Calculated properties

crystal, symmetry, system, functional, remark, result, experiment
C3HfSi2, "P63mc, hexagonal", -, TPSS, -, hole mass (harmonic mean over directions) 0.496 m_e, -
In2Ga2SSe3, P3m1, -, PBE+D3(BJ), -, hole mass (harmonic mean over directions) 0.176 m_e, -
silicon diselenide, "Ibam, orthorhombic", -, GW (G0W0@PBEsol), -, calculated band gap 2.76 eV, SiSe2 (phase not stated): band gap = 2.4 eV
AsBGaN, "P3m1, trigonal", -, DFT (PBEsol), -, formation energy -0.28 eV/atom, -
Ba2O6SnTa, "Fm-3m, cubic", "m/n superlattice, m = 1, n = 1", MACE-MPA-0 (machine-learned potential), -, volume 15.4 Å³/atom, -
rocksalt sodium chloride, "Fm-3m, cubic", -, MACE-MPA-0 (machine-learned potential), -, formation energy -1.91 eV/atom, "formation enthalpy = -411 kJ/mol (298 K, thermochemical table)"
CdHgS4Zn2, "P3m1, trigonal", "m/n superlattice, m = 1, n = 1", PBE+D3(BJ), -, hole mass (harmonic mean over directions) 0.357 m_e, -
AlGaNP, "Pm, monoclinic", "m/n superlattice, m = 1, n = 1", DFT (PBE), -, density of states within about 0.4 eV of the Fermi level 0.071 states/eV per atom, -
AsCV2, "P63/mmc, hexagonal", -, PET-OMAD-S (machine-learned potential), -, volume 11.5 Å³/atom, -
BaAgBi, P63/mmc, -, optB88-vdW, -, volume 33.4 Å³/atom, "volume = 32.17 Å³/atom (293 K, diffraction)"
ordered RuGe0.5Si0.5, "P21, monoclinic", -, DFT (PBE), -, volume 14.0 Å³/atom, -
Au3CuSb2Sn2, "P2, monoclinic", "m/n superlattice, m = 2, n = 2", DFT (PBE), -, formation energy -0.09 eV/atom, -
PdPtGe2, Pmc21, -, DFT (PBEsol), -, density 11.58 g/cm³; mean distance to the nearest neighbour 2.484 Å; lattice constant a 3.647 Å; lattice constant b 6.145 Å; lattice constant c 5.716 Å; mean distance from Pt to its 6 nearest neighbours 2.577 Å, -
MoSeTe, -, "nanosheet, 2L, θ = 0°, Se-over-hollow registry", DFT-LDA, doubtful, ionization potential 4.34 eV, -
In3Ga3P5As, Cm, 1 + 1 superlattice, rSCAN, doubtful: it includes the strain energy of another functional's geometry, formation energy -0.42 eV/atom, -
platinum ditelluride, -, "nanosheet, bilayer, one layer rotated by 180°, Te directly above Te", PBE+D3(BJ), -, ionization potential 4.54 eV, -
Cd2Hg2S3Se3Zn2, "Pm, monoclinic", "m/n superlattice, m = 1, n = 1", DFT (PBEsol), -, volume 24.7 Å³/atom, -
titanium diselenide, "I-42d, tetragonal", -, DFT (PBE), -, calculated band gap 1.03 eV, "TiSe2 (1T, normal state (1x1x1), P-3m1): band gap = 0.07 eV (300 K, earlier equilibrium experiments)"
manganese disulfide, -, nanosheet, r2SCAN meta-GGA, not the ground state; doubtful: it includes the strain energy of another functional's geometry, formation energy -0.79 eV/atom, -
4H-gold, -, -, DFT (PBEsol), -, density 19.23 g/cm³; mean distance to the nearest neighbour 2.876 Å; lattice constant a 2.876 Å; lattice constant c 9.493 Å; mean distance from Au to its 12 nearest neighbours 2.886 Å, "Au (fcc, Fm-3m): density = 19.32 g/cm³ (273 K)"
cubic Laves phase SrPd2, Fd-3m, -, DFT (PBE), -, volume 20.8 Å³/atom, volume = 19.97 Å³/atom (diffraction)
ordered Ga0.5Al0.5As, "R3m, rhombohedral", -, GW (G0W0@PBE), -, calculated band gap 1.61 eV, -
O4TiV, "Cmmm, orthorhombic", "m/n superlattice, m = 1, n = 1", DFT (PBEsol), -, density of states within about 0.4 eV of the Fermi level 0.432 states/eV per atom; spin polarisation near the Fermi level 86.06 %; largest spin moment on one atom 0.916 μB, -
TiCrN2, P4/nmm, 2 + 2 superlattice, MACE-MPA-0 (machine-learned potential), not the ground state, volume 9.1 Å³/atom, -
AgCu2Au, P3m1, -, LAK, -, density of states within about 0.4 eV of the Fermi level 0.273 states/eV per atom, -
WSSe, -, "sheet, two layers, parallel, Se over W", vdW-DF, doubtful, electron affinity 5.24 eV, -
CoTa2W, "Fm-3m, cubic", -, DFT (PBE), -, volume 15.9 Å³/atom, -
ordered Cs0.5Na0.5Au, "P4/mmm, tetragonal", -, WC, -, density of states within about 0.4 eV of the Fermi level 0.104 states/eV per atom, -
MoSSe, -, nanosheet, DFT (PBE), doubtful: it includes the strain energy of another functional's geometry, formation energy -0.78 eV/atom, -
tungsten diselenide, -, "nanosheet, two monolayers in the same orientation, selenium above selenium", DFT (PBE), -, ionization potential 4.96 eV, -
molybdenum diselenide, -, "nanosheet, bilayer, one layer rotated by 180°, Se directly above Se", SevenNet-l3i5+D3(BJ) (machine-learned potential), -, binding energy of the two layers 0.426 J/m², -
cadmium bromide, -, "nanosheet, bilayer, one layer rotated by 180°, Br directly above Br", rev-vdW-DF2, -, binding energy of the two layers 0.121 J/m², -